First-principles data

Calculations on a substitutional Fe impurity at the Mo site (Fe_Mo) (15-fold site) in Ni3Mo4 in #65 (1/16 substitution) with DFT (PBEsol) yield a spin polarisation near the Fermi level of -5.05 %, a net spin moment of the cell of 2.425 μB and a largest spin moment on one atom of 2.261 μB.

With DFT (r2SCAN), we obtain for Co2Ti3 in #123 a spin polarisation near the Fermi level of 40.91 % and a largest spin moment on one atom of 1.375 μB.

Calculations on a substitutional Ti impurity at the Mn site (Ti_Mn) in L12 Pt3Mn in #221 (1/8 substitution) with DFT (PBEsol) yield a spin polarisation near the Fermi level of 33.42 %, a net spin moment of the cell of 29.33 μB and a largest spin moment on one atom of 3.782 μB.

With DFT (r2SCAN), we obtain for a substitutional Se impurity at the Br site (Se_Br) in RuK2Br6 in #225 (1/24 substitution) (remark: doubtful) a spin polarisation near the Fermi level of -69.84 % and a net spin moment of the cell of 5 μB.

With DFT (r2SCAN), we obtain for a (111) film of DyAl3 (about 7 Å thick, with Sc for the outermost Dy) (remark: doubtful) a spin polarisation near the Fermi level of -24.60 %.

With DFT (PBEsol), we obtain for a substitutional Co impurity at the Cu site (Co_Cu) (12-fold site) in Cu3Ag5 in #12 (1/9 substitution) a spin polarisation near the Fermi level of -24.69 %, a net spin moment of the cell of 1.555 μB and a largest spin moment on one atom of 1.537 μB.

Calculations on Co3Fe4 (0001) in #166 (5.7 Å thick film) with r2SCAN+rVV10 (remark: doubtful) yield a spin polarisation near the Fermi level of -1.45 %.

Calculations on Pt substituting for Ru in RuIr2Co in I-4m2 (12.5% Pt) with DFT (r2SCAN) yield a spin polarisation near the Fermi level of -6.40 %, a net spin moment of the cell of 20.87 μB and a largest spin moment on one atom of 1.995 μB.

With DFT (r2SCAN), we obtain for a (11-20)-oriented slab of Zn2LaSrSi2 (approximately 8 Å thick, indexed in the ordered unit cell, with Gd on the outermost La sites) a spin polarisation near the Fermi level of 34.48 % and a largest spin moment on one atom of 7.210 μB.

Calculations on Al2Pd6Pt3Ni5 in #5 with hybrid DFT (HSE06) yield a spin polarisation near the Fermi level of -18.06 % and a largest spin moment on one atom of 1.009 μB.

Calculations on NiCoFe3Mn (1 1 0) in #99 (3.5 Å thick film) with DFT (r2SCAN) (remark: doubtful) yield a spin polarisation near the Fermi level of -66.72 %.

Calculations on Cu4AgNi (10-10) in #164 (6.7 Å thick film) with DFT (r2SCAN) yield a spin polarisation near the Fermi level of -22.73 % and a largest spin moment on one atom of 0.635 μB.

Calculations on a substitutional Y impurity at the U site (Y_U) in RuUSi in #62 (1/8 substitution) with DFT (PBEsol) yield a spin polarisation near the Fermi level of 22.66 %, a net spin moment of the cell of 7.252 μB and a largest spin moment on one atom of 1.282 μB.

With hybrid DFT (HSE06), we obtain for Al3Cu6EuBa2 in #12 a spin polarisation near the Fermi level of -1.95 %, a largest spin moment on one atom of 6.987 μB and an energy of mixing from BaCu2Al and EuCu2Al in the R-3m structure of 5.252 meV/atom.

With DFT (PBEsol), we obtain for InPd2Gd2 (1 0 0) in #127 (3.8 Å thick film) a spin polarisation near the Fermi level of -61.40 % and a largest spin moment on one atom of 6.900 μB.

With DFT (r2SCAN), we obtain for a neutral Pd-site vacancy (V_Pd) (site 1 of 5) in Pd14MnHf in #123 (32 atoms/cell) a spin polarisation near the Fermi level of -9.08 %, a net spin moment of the cell of 11.33 μB and a largest spin moment on one atom of 4.150 μB.

With DFT (r2SCAN), we obtain for a substitutional Cu impurity at the Mn site (Cu_Mn) in Co2MnGe in #225 (1/8 substitution) (remark: doubtful: the average over energy may be far from the value at the Fermi level itself, and can even change the other way) a spin polarisation near the Fermi level of 24.44 %.

Calculations on a neutral vanadium-site vacancy (v_V) in V4Co3CaO12 in #204 (40 atoms/cell) with AM05 (remark: doubtful: the cells may be in different spin or electronic states, so their differences needn't come from the stated change) yield a spin polarisation near the Fermi level of -75.78 %, a net spin moment of the cell of 15.42 μB and a largest spin moment on one atom of 2.439 μB.

Calculations on a neutral vanadium-site vacancy (v_V) in Al4V2Y in #139 (28 atoms/cell) with DFT (r2SCAN) (remark: doubtful) yield a spin polarisation near the Fermi level of -9.34 %, a net spin moment of the cell of 4.326 μB and a largest spin moment on one atom of 2.115 μB.

Calculations on a neutral W-site vacancy (v_W) (site 3 of 3) in W3VSe8 in #25 (24 atoms/cell) with SCAN+rVV10 yield a spin polarisation near the Fermi level of -7.42 % and a largest spin moment on one atom of 0.872 μB.

Calculations on WMoBa2O6 in #225 with DFT (r2SCAN) (remark: doubtful) yield a spin polarisation near the Fermi level of -58.33 % and an energy of mixing from BaMoO3 and BaWO3 in the Pm-3m structure of -59.76 meV/atom.

With HSE12s, we obtain for a substitutional Mn impurity at the Ti site (Mn_Ti) in B11 AgTi (1/16 substitution) a spin polarisation near the Fermi level of 0.66 %, a net spin moment of the cell of 5.076 μB and a largest spin moment on one atom of 4.553 μB.

Calculations on NbVO4 in #119 with r2SCAN+D3(BJ)-ATM yield a spin polarisation near the Fermi level of 91.10 % and a largest spin moment on one atom of 1.602 μB.

With DFT (PBEsol), we obtain for TbB6 (1 1 1) in #221 (9.4 Å thick film) a spin polarisation near the Fermi level of -93.43 % and a largest spin moment on one atom of 5.739 μB.

Calculations on a neutral Co vacancy in CaCo4P2 in P42/mnm (28-atom cell) with r2SCAN+rVV10 (remark: doubtful) yield a spin polarisation near the Fermi level of -20.04 % and a largest spin moment on one atom of 1.491 μB.

Calculations on Pb substituting for Ge (site 1 of 2) in Fe2AlGe in Pm-3m (1 in 8) with r2SCAN+rVV10 yield a spin polarisation near the Fermi level of -61.08 %, a net spin moment of the cell of 28.81 μB and a largest spin moment on one atom of 2.078 μB.

Calculations on BiMoO4 in #30 with r2SCAN+rVV10 yield a spin polarisation near the Fermi level of 92.68 % and a largest spin moment on one atom of 0.549 μB.

Calculations on CuDyAs2 in #129 with hybrid DFT (HSE06) yield a spin polarisation near the Fermi level of 3.16 % and a largest spin moment on one atom of 5.023 μB. Measurements on it find an ordered moment of 10 μB (ZrCuSi2 type, for Dy, 2.5 K, neutron powder diffraction).

Calculations on Co3FeSc4 (1 0 0) in #139 (6.5 Å thick film) with hybrid DFT (HSE06) (remark: doubtful) yield a spin polarisation near the Fermi level of -2.86 %.

With vdW-DF, we obtain for IrLi2Cl6 in #148 (remark: doubtful: the smearing may have much effect on the result) a spin polarisation near the Fermi level of -21.60 % and a largest spin moment on one atom of 0.255 μB.

With mBEEF, we obtain for MnLaOTe2 in #12 (remark: not the ground state; doubtful: the average over energy may be far from the value at the Fermi level itself, and can even change the other way) a spin polarisation near the Fermi level of 69.65 %.

With DFT (PBEsol), we obtain for GdTe2 in P4/nmm a spin polarisation near the Fermi level of -84.19 % and a largest spin moment on one atom of 6.734 μB.